| Formula | Space group | System | Method | Remark | Result | experimental value |
|---|---|---|---|---|---|---|
| Al<sub>3</sub>InN<sub>3</sub>As | R3m | - | DFT-HSE06 | doubtful: it includes the strain energy of another functional's geometry | E<sub>form</sub> -0.55 eV/atom | - |
| Ga<sub>5</sub>InSc<sub>4</sub>La<sub>2</sub> | I4/mmm | - | PET-OMat-S (machine-learned potential) | - | Voigt–Reuss–Hill shear modulus 23.42 GPa; E<sub>Hill</sub> 62.75 GPa; largest normal-mode wavenumber at the simulation cell's Brillouin-zone center 235.0 cm^-1; ΔE<sub>mix</sub> vs. P4/mmm LaSc<sub>2</sub>In<sub>3</sub> and P4/mmm LaSc<sub>2</sub>Ga<sub>3</sub> 10.85 meV per atom; Poisson's ratio (Hill) 0.340; longitudinal wave speed c<sub>L</sub> in a polycrystal 4.082 km/s | - |
| BN | Fmm2 | 2 GPa | AK13 | - | computed lowest direct bandgap 5.342 eV | BN (hexagonal (layered), P63/mmc): smallest direct gap 6.42 eV (film, 300 K, photocurrent excitation spectroscopy) |
| Sc<sub>6</sub>O | P-31m | 1.5 GPa | DFT-HSE06 | - | lowest zone-center optical phonon frequency (negative if imaginary) 148.8 cm^-1 | - |
| PtCa<sub>3</sub>O<sub>4</sub> | I4/mmm | - | DFT-PBEsol | - | Voigt–Reuss–Hill shear modulus 35.57 GPa; E<sub>Hill</sub> 96.99 GPa; C11 323.2 GPa; C12 153.9 GPa; C13 13.04 GPa | - |
| Cu2ZnSiS4 | Pc | +2% uniaxial strain along [100], other dimensions held | DFT-PBEsol | - | strain energy per atom 3.821 meV per atom; longitudinal stress in uniaxial tension (+) or compression (−) 3.437 GPa | - |
| In<sub>2</sub>RhPd | P4/mmm | - | PET-OMat-S (machine-learned potential) | without LO-TO splitting | highest optical phonon frequency at Γ 160 cm^-1 | - |
| Bi<sub>2</sub>O<sub>2</sub>Se | I4/mmm | - | optB88-vdW | - | average volume per atom 19.3 Å³ per atom | volume 18.49 Å³/atom (diffraction) |